Simulation summary

## K2O3Pb2 [I2_13, no. 199]
r²SCAN results
energy of formation: -1.42 eV/atom

## ordered ZnSnSe1.5Te0.5 [Cm, no. 8]
GGA-PBEsol results
remark: doubtful
mean electronic relative permittivity: 18.16
long-wavelength refractive index (mean over directions): 4.262

## MgGaScSe2Te2 [C2]
GGA-PBEsol results
remark: without LO-TO splitting
top optical phonon: 281 cm-1

## ordered PbSi0.5Ge1.5 [Cm, no. 8], at a pressure of 6 GPa
GGA-PBEsol results
lowest optical phonon at the zone centre (negative if imaginary): 25.72 cm⁻¹

## BiCuO8W2 [P1, no. 1], biaxially strained by -1% in the (001) plane
HSE results
calculated band gap: 2.27 eV
measured: unstrained BiCuO8W2 (P1): band gap = 1.8 eV (powder, UV-visible absorption)

## Cd2MgSeTe2 [Imm2, no. 44]
r²SCAN+D4+SOC results
volume: 31.9 Å³/atom

## CaPd2PSi [I4mm]
r²SCAN results
density: 6.121 g/cm³
mean distance to the nearest neighbour: 2.491 Å
lattice constant a: 4.136 Å
lattice constant c: 9.893 Å
mean distance from the Si site to its 5 nearest neighbours: 2.398 Å

## Ca3O6Sc2 [I4/mmm, no. 139], using the Ca3Al2O6 cell parameters
HSE results
calculated smallest direct gap: 4.580 eV

## CdHg5S4Te2 [P3m1, no. 156], +1% strain applied along the [11-20] axis
GGA-PBEsol results
lowest optical phonon at the zone centre (negative if imaginary): 14.54 cm⁻¹

## rhombohedral InSe, strained +4.5% in shear between [1-100] and [0001]
r²SCAN+D3(BJ) results
lowest optical phonon at the zone centre (negative if imaginary): 38.85 cm⁻¹

## IrRh2P3I5Cl [Cm]
MACE-MPA-0+D3(BJ) (machine-learned potential) results
energy of formation: -0.56 eV/atom

## ZnGa2Se2S2 [C2]
PET-OMat-S+D3(BJ) (machine-learned potential) results
volume: 22.0 Å³/atom

## As3Sr [C2/m, no. 12]
r²SCAN+D3(BJ) results
calculated band gap: 0.49 eV

## YInGe2O7 [C2], -2% biaxial strain in the (001) plane
HSE06+BSE results
refractive index at 589 nm with excitons: 1.943

## CsRb2TaTe4 [I-42m, no. 121]
r²SCAN+D3(BJ) results
volume: 43.7 Å³/atom

## InNiRhSc [F-43m, no. 216]
GGA-PBEsol results
volume: 15.6 Å³/atom

## Ca4CdSe6Sr [C2/m, no. 12]
GGA-PBEsol results
volume: 25.6 Å³/atom

## ordered Cs0.25K0.25Rb0.5MgAs [I4mm, no. 107]
HSE results
elastic constant C13: 12.87 GPa
elastic constant C33: 25.78 GPa
elastic constant C44: 12.35 GPa
Poisson's ratio (Hill average): 0.205
longitudinal speed of sound in a polycrystal: 3.603 km/s
transverse speed of sound in a polycrystal: 2.195 km/s

## Ag4Au4Ge [I4/mmm]
GGA-PBEsol results
energy of formation: -0.01 eV/atom

## Zn2Sn2SSe2Te [Pmm2]
GGA-PBEsol results
density of states within about 0.2 eV of the Fermi level: 0.252 states/eV per atom

## ordered Ga0.5Al0.5BN2 [Pm, no. 6]
SevenNet-0 (machine-learned potential) results
bulk modulus: 257 GPa

## Zn4SeS2Te [Cm]
PET-OMat-S (machine-learned potential) results
energy of formation: -0.65 eV/atom

## B2NP [I-42d], +2% uniaxial strain along [100]
GGA-PBEsol results
lowest optical phonon at the zone centre (negative if imaginary): 386.4 cm⁻¹
mean lattice thermal conductivity at 300 K: 189.2 W/(m K)
lattice thermal conductivity across the c axis at 300 K: 196.7 W/(m K)
lattice thermal conductivity along the c axis at 300 K: 174.2 W/(m K)
mean lattice thermal conductivity at 300 K with a single isotope of each element: 203.0 W/(m K)

## NiAlGe [F-43m], at 16 GPa
N12 results
density of states within about 0.2 eV of the Fermi level: 0.296 states/eV per atom
mean Fermi velocity: 9.880 10⁵ m/s